First-principles data

## double perovskite Ba2NiMoO6
PBE results
volume: 13.4 Å³ per atom
experiment: volume = 13.03 Å³/atom (diffraction)

## W3MoSi8 (P2/m, #10), -1.5% biaxial strain parallel to (010)
PET-MAD-S 1.6 (machine-learned potential) results
volume: 13.0 Å³ per atom